Calculated properties

We ran DFT-r2SCAN on stibiocolumbite (SbNbO₄) (+1% biaxial strain in the (001) plane) and found that its a is 5.622 Å, its b-axis lattice constant is 4.982 Å, its length of lattice vector c is 11.86 Å, its density is 5.571 g cm⁻³, its average nearest-neighbor distance is 1.924 Å and its minimum first-shell coordination distance d_min of Sb is 2.020 Å. When SbNbO4 (Pna21) is measured, a = 5.557, b = 4.932, c = 11.795 Å (diffraction, on the paper's own axes). When unstrained SbNbO4 (stibiocolumbite, Pna21) is measured, the density is 5.68 g/cm³.